When unstrained Ag3PS4 (Pmn21) is measured, the band gap is 2.43 eV (powder, diffuse reflectance). According to SCAN+rVV10, silver thiophosphate (Ag3PS4) [Pmn21, No. 31] (under +4.5% shear between [001] and [010]) has a calculated direct band gap of 1.413 eV.
At the PBEsol level, Ga3ZnNi4La2 [P-4m2, No. 115] shows a density of electronic states g(E) within roughly 0.2 eV on either side of the Fermi level of 0.790 states/eV per atom.